Formula  Space group  System  Theory  V/N [A^3/atom]  lab value
Hg3AsS4Cl  #186  -  r2SCAN+rVV10  24.1  -
KBaSrYTi4O12  #44  -  HSE06  12.7  -
BeWN2  P63mc  -  HSE06  8.8  -
NaSrHO  #38  -  r2SCAN  16.0  -
Rb3CoSe3  Cmce  -  r2SCAN+rVV10  33.5  -
AlCrS3  #36  -  r2SCAN+rVV10  19.3  -
diyttrium dioxide sulfide (Y2O2S)  #194  -  r2SCAN  16.5  -
SrBi2O4  #55  -  r2SCAN+rVV10  20.1  -
Ti24Sb24O  R3  no spin  r2SCAN  21.6  -
SrLu3Zr8N12  #10  -  r2SCAN  12.7  -
gallium(III) antimonide-I  -  -  r2SCAN+rVV10  28.5  -
cubic zirconium monophosphide  -  -  r2SCAN  18.5  volume = 18.30 Å³/atom (diffraction)
La3RuPt2In3  #189  -  r2SCAN  23.8  -
diyttrium tritelluride (Y2Te3)  #166  -  r2SCAN+D4  35.0  -
InAl2As3  #9  -  r2SCAN+rVV10  24.3  -
NaLaZr7O16  R3  -  r2SCAN  12.6  -